Task: estimate the r2SCAN meta-GGA result for TlAlF4 in P2/c, monoclinic.
Answer: formation energy from the elements -3.19 eV per atom

Q: What does HSE06 hybrid DFT give for Cs3TlF6 in R-3c?
A: The calculated VBM–CBM gap is 5.78 eV.

Task: estimate the r2SCAN meta-GGA result for Ni3Te4 in C2/m, monoclinic.
Answer: total magnetic moment per atom 0.00 μ_B/atom

Q: What does r²SCAN+rVV10 give for Au5Hg2P6 in C2/m, monoclinic?
A: The total magnetic moment per atom is 0.00 μ_B/atom.

Task: estimate the r²SCAN+U result for Ba2CaUO6 in Fm-3m, cubic.
Answer: total magnetic moment per atom 0.00 μ_B/atom

Task: estimate the HSE06 hybrid DFT result for gamma-MgH2 in Pbcn, orthorhombic.
Answer: formation energy from the elements -0.22 eV per atom
As measured, MgH2 (rutile type, P42/mnm) has a formation enthalpy of -74.5 kJ/mol (298 K).

Q: What does DFT (PBE) give for TiZn2 in P63/mmc?
A: The total magnetic moment per atom is 0.40 μ_B/atom.

Q: What does HSE06 hybrid DFT give for Sc2ZrCl4 in Cm, monoclinic?
A: The calculated minimum direct energy gap is 1.02 eV.

Task: estimate the r²SCAN+rVV10 result for Gd3Mg8Bi8 in R-3m.
Answer: volume 28.9 Å³ per atom

Q: What does r2SCAN meta-GGA give for ReMn3B4 in Pm?
A: The total magnetic moment per atom is 0.96 μ_B/atom.

Q: What does r2SCAN meta-GGA give for ScCu4Be in P-6m2, hexagonal?
A: The bulk elastic modulus is 130 GPa.

Task: estimate the r²SCANh result for Pb2Te2O7 in Ima2, orthorhombic.
Answer: calculated VBM–CBM gap 2.43 eV

Q: What does HSE06 hybrid DFT give for ZnSO4 in C2221, orthorhombic?
A: The volume is 15.2 Å³ per atom.
As measured, ZnSO4 (Pnma) has a volume of 11.48 Å³/atom (diffraction).

Task: estimate the HSE06, on the structure from r²SCAN result for CaBe2N2 in I4/mcm, tetragonal.
Answer: ion-clamped dielectric constant from the HSE06 hybrid functional 4.54

Task: estimate the r2SCAN meta-GGA result for RhPSe in Pca21.
Answer: volume 16.5 Å³ per atom

Task: estimate the HSE06 hybrid DFT result for Al3(BO3)2F3 in R32, rhombohedral.
Answer: calculated VBM–CBM gap 7.63 eV

Q: What does r2SCAN meta-GGA give for Ca2Mn3Sb2O12 in R-3, rhombohedral?
A: The calculated minimum direct energy gap is 1.04 eV.

Q: What does r2SCAN meta-GGA give for BaPtO3 in P63mc, hexagonal?
A: The O2 release energy is 2.28 eV per molecule and the weight fraction released as O2 in the first step is 3.2 %.

Task: estimate the r²SCAN+rVV10 result for Rb2ReBr6 in Fm-3m, cubic.
Answer: shear modulus G 10 GPa and elastic modulus 25 GPa

Q: What does r2SCAN meta-GGA give for β-Na2ThF6?
A: The total magnetic moment per atom is 0.00 μ_B/atom.

Task: estimate the DFT (PBE) result for CrTaO4 in I41md.
Answer: volume 11.1 Å³ per atom

Task: estimate the r2SCAN meta-GGA result for Sc4C3 in I-43d, cubic.
Answer: total magnetic moment per atom 0.00 μ_B/atom

Task: estimate the a fit to the RPA's screening (on r²SCAN's bands) result for ordered TlI0.5Br0.5 in R-3m, rhombohedral.
Answer: reciprocal screening length 1.10 Å⁻¹

Task: estimate the DFT (PBE) result for ZrO2 in Pca21.
Answer: formation energy from the elements -3.40 eV per atom
As measured, ZrO2 (monoclinic, P21/c) has a formation enthalpy of -1080 kJ/mol (298 K).